Calculated properties

Compound  Space group  Case  Functional  Remark  Result  expt.
cubic BaF₂  #225  -  GLLB-SC  -  calculated energy band gap 12.6 eV  band gap 10.6 eV (probably a direct gap, at 298 K, by two-photon absorption)
Pb₂Cs₂Cl₃Br₃  #115  -  PBEsol  doubtful: it includes the strain energy of another functional's geometry  formation energy -1.5 eV/atom  -
PbSnGe₂  #115  -  MACE-MPA-0 (machine-learned potential)  -  mean atomic volume 30 Å3/atom  -
GaInS₂  #156  -  rev-vdW-DF2  -  CBM effective mass 0.15 m_0  -
ZrHfN2  P4/mmm  -  revPBE  -  calculated energy band gap 0.0 eV  -
AuPd  #166  -0.5% biaxial strain in the (10-10) plane  PBE  -  mean atomic volume 17 Å3/atom  -
Co2PF  R-3m  -  CHGNet 0.3.0 (machine-learned potential)  doubtful: it relaxed to a cell whose proportions differ from the given one's by over 8%  softest optical mode frequency at q = 0 (negative if unstable) -152.6 1/cm  -
Ga₃As₂Sb  #156  -  RPBE  without LO-TO splitting  ω_max(Γ) 242 1/cm  -